DFT results

formula; symmetry; case; expt.; method; remark; result
zircon (ZrSiO4); -; -; band gap 6.5 eV (body-centred tetragonal, approximate); TM; -; "calculated widest gap near the Fermi level 4.736 eV; calculated gap between filled and empty levels 4.736 eV"
orthorhombic Na2NiO2; Immm; aluminum-for-nickel substitution, -0.5% biaxial strain in the (100) plane (indexed on the ordered cell), 25% Al doping; -; HSE06 hybrid DFT; doubtful; calculated widest gap near the Fermi level 0.882 eV
cubic Mg6CrS8; Fm-3m; neutral oxygen in an interstitial position, supercell size: 30 atoms; -; OFR2; -; "density of states within about 0.4 eV of the Fermi level 0.417 states/eV per atom; spin polarisation near the Fermi level 48.71 %; net spin moment of the cell 4.137 μB; largest spin moment on one atom 2.681 μB"
RuNi4; I4/m; neutral Ni vacancy, 30-atom cell; -; r2SCAN+rVV10; -; density of states within about 0.4 eV of the Fermi level 1.488 states/eV per atom
tetragonal CaBi2F8; I4/mmm; -; -; GW (G0W0@r2SCAN); -; calculated smallest direct gap 6.307 eV
trigonal Mg6RhAg2; P-3m1; -; -; PET-MAD-S 1.6 (machine-learned potential); -; bulk modulus 60 GPa
Fe3Sn; -; (10-10) film, around 9 Å in thickness; -; BLYP; -; work function 4.0 eV
wurtzite GaP; P63mc; -; GaP (F-43m): volume 20.24 Å³/atom (diffraction); HSE06 hybrid DFT; -; volume 20 Å³/atom
L12-ordered Au3Cu; -; silver-for-gold substitution, site fraction 1/24; -; DFT (PBEsol); -; substitution energy 0.0 eV
monoclinic CsBC2F8; P21/m; chlorine-for-fluorine substitution (site 2 of 5), site fraction 1/16; -; WC; -; "calculated widest gap near the Fermi level 5.825 eV; calculated gap between filled and empty levels 5.825 eV"
trigonal Cd5ZnSe6; P31m; (10-10) slab, 12.8 Å thin film; -; DFT-LDA; -; electron affinity 4.7 eV
tetragonal AgZnAsO4; I-4; (100) slab, 12.4 Å thin film; -; r2SCAN meta-GGA; -; electron affinity 5.3 eV
Sr3Mg2Al4; C2/m; (010) surface, 9.6 Å film; -; optB88-vdW; doubtful: it includes the strain energy of another functional's geometry; surface energy 0.8 J/m2
trigonal KCdSbCl6; P312; neutral potassium interstitial, supercell size: 27 atoms; -; optB88-vdW+SOC; doubtful; "net spin moment of the cell 0.001 μB; largest spin moment on one atom 0.000 μB"
monoclinic Fe2P2O7; C2/m; (010) slab, 12.0 Å thin film; -; r2SCAN meta-GGA; -; largest spin moment on one atom 3.703 μB
A15 Nb3Ge; Pm-3n; magnesium-for-niobium substitution, 16.7% Mg doping; -; WC; -; density of states within about 0.4 eV of the Fermi level 0.722 states/eV per atom
ScPdSi; -; (11-20) film, about 11 Å thick, orientation given in the ordered crystal's axes, with gold in place of the outermost palladium; -; vdW-DF3-opt1; -; calculated band gap 0.0 eV
tetragonal RuPt2; I4/mmm; (001) slab, 5.8 Å thin film; -; r2SCAN+SOC; -; surface energy 1.8 J/m2
tetragonal Ag3Al5; P-4m2; palladium-for-silver substitution (next to 4 Ag and 8 Al), site fraction 1/12; -; r2SCAN meta-GGA; -; density of states within about 0.4 eV of the Fermi level 0.348 states/eV per atom
CaFe3O4; Pm-3m; -; -; rSCAN; -; largest spin moment on one atom 3.667 μB
tetragonal Pt9AgCu2; P4/mmm; neutral antisite silver on the copper sublattice, supercell size: 48 atoms; -; DFT (PBEsol); -; density of states within about 0.4 eV of the Fermi level 0.845 states/eV per atom
rhombohedral CaPdAgZn; R3m; -; -; DFT-LDA; -; "density of states within about 0.2 eV of the Fermi level 0.381 states/eV per atom; mean Fermi velocity 8.202 10⁵ m/s"
cubic Zr6InAl; Pm-3; neutral aluminum vacancy defect, supercell size: 32 atoms; -; HISS; -; density of states within about 0.4 eV of the Fermi level 0.879 states/eV per atom
cubic Ca3InO; Pm-3m; hafnium-for-calcium substitution, site fraction 1/21; -; r2SCAN meta-GGA; -; "lattice constant a 4.840 Å; mean distance from the doped site to its 2 nearest neighbours 2.109 Å; change in volume per atom -1.242 %"